Simulation summary

HSE06+BSE run on Cs2AlH4F in P4/mmm finished: binding energy of the first direct exciton = 1.040 eV
HSE06 run on BiInSe2 in No. 166 (remark: doubtful: it includes the strain energy of another functional's geometry) finished: formation enthalpy = -0.37 eV per atom
PBEsol run on ScHfMn4 in F-43m, Fe substituting for Mn, 1 in 16 (remark: doubtful: the average over energy may be far from the value at the Fermi level itself, and can even change the other way) finished: spin polarization around the Fermi energy = 23.22 %
DD-r2SCANH run on Cs5AuO2Se in P4/mmm, neutral Se vacancy, 36-atom cell finished: computed largest gap near E_F = 1.847 eV
vdW-DF-cx run on Cu3NiMg2 in No. 166, neutral Cu vacancy defect, cell size N_atoms = 24 finished: DOS near E_F (about ±0.4 eV) = 0.424 states/eV per atom
optPBE-vdW run on ZnCdMg2S4 in No. 156, neutral S vacancy defect (site 4 of 8), 48-atom supercell, referenced to the pure elements (remark: doubtful: it includes the strain energy of another functional's geometry) finished: ΔE_f = 3.00 eV
r²SCAN run on Sr4CaCdP2Bi2 in No. 123 finished: Voigt–Reuss–Hill shear modulus = 22.90 GPa, E_Hill = 56.79 GPa, c11 = 84.77 GPa, c12 = 9.97 GPa, c13 = 9.90 GPa, c33 = 99.19 GPa
r²SCAN run on PtCo3Sc2 in No. 166, Zn on the Co site, Zn doping level: 16.7% finished: DOS near E_F (about ±0.4 eV) = 0.659 states/eV per atom, spin polarization around the Fermi energy = -27.82 %, cell spin magnetic moment = 5.048 μB, max. atomic spin moment m_s = 1.532 μB
HSE06 run on HgZn5Se3Te3 in Cm, neutral Se-on-Te antisite (site 2 of 3), 36-atom cell, from the pure elements (remark: doubtful: it includes the strain energy of another functional's geometry) finished: ΔE_f = -0.49 eV
r²SCAN run on beta-HfMo2O8 in C2/c finished: lattice parameter along the a axis = 11.45 Å, lattice parameter b = 7.881 Å, unit-cell edge length c = 7.444 Å; vs experiment: a = 11.414, b = 7.91, c = 7.439 Å (powder X-ray diffraction, on the paper's own axes)
r2SCANh run on Ga4InNAs4 in No. 160, Cd on the Ga site (site 1 of 4), on 1 of 16 sublattice sites finished: computed energy gap between occupied and unoccupied states = 0.000 eV
r2SCAN+D4 run on HgZn3S4 in Pm, As substituting for S (site 3 of 4), 1 in 16 finished: substitution energy = 2.80 eV
rVV10 run on vanadium diselenide in No. 187, As on the Se site (site 1 of 4), on 1 of 24 sublattice sites finished: lattice parameter along the a axis = 3.403 Å, unit-cell edge length c = 24.99 Å, average nearest-neighbor distance at the 3-coordinate dopant site = 2.507 Å, relative change in volume per atom = 0.138 %
r2SCAN+rVV10 run on AuPt2Sr6 in No. 162 finished: formation enthalpy = -0.61 eV per atom
SCAN run on CdCaBaPAs(110) surface in No. 36, 12.7 Å thick layer finished: computed smallest direct gap = 1.104 eV
PBEsol run on ZnCaO2(10-10) surface in No. 152, 6.3 Å thick layer finished: ionization energy = 4.82 eV
AM05 run on Pt9YMg2 in No. 123, Cu on the Mg site, on 1 of 4 sublattice sites finished: DOS near E_F (about ±0.4 eV) = 0.811 states/eV per atom
PET-OMAD-S (machine-learned potential) run on Ag8Pt in No. 139 finished: wavenumber of the lowest-lying optical phonon at the Brillouin zone centre (negative if imaginary) = 92.86 cm-1
MS1 run on La5BaS8 in No. 82, neutral La vacancy defect (site 1 of 2), 28-atom supercell, referenced to the pure elements (remark: doubtful: it includes the strain energy of another functional's geometry) finished: ΔE_f = 3.95 eV
r2SCAN+rVV10 run on trigonal Se in P3121, Mg substituting for Se, 5.56% Mg finished: unit-cell edge length c = 5.025 Å, average nearest-neighbor distance at the 2-coordinate dopant site = 2.598 Å, relative change in volume per atom = -3.126 %
r²SCAN run on Ba2Ir2BSn2 in No. 12, Pb on the Sn site, on 1 of 8 sublattice sites finished: DOS near E_F (about ±0.4 eV) = 0.382 states/eV per atom
PET-OMat-S (machine-learned potential) run on Fe11Si5 in No. 221, Mo on the Fe site (next to 3 Fe and 5 Si), on 1 of 22 sublattice sites finished: substitution energy = 1.19 eV
r2SCAN+rVV10 run on La8P3Se5 in R-3m, neutral P-on-Se antisite (site 3 of 3), 32-atom cell, from the pure elements (remark: doubtful: it includes the strain energy of another functional's geometry) finished: ΔE_f = 0.95 eV
HISS run on ZnPd4Sc2Y(11-20) surface in No. 166, 6.8 Å thick layer finished: computed bandgap = 0.00 eV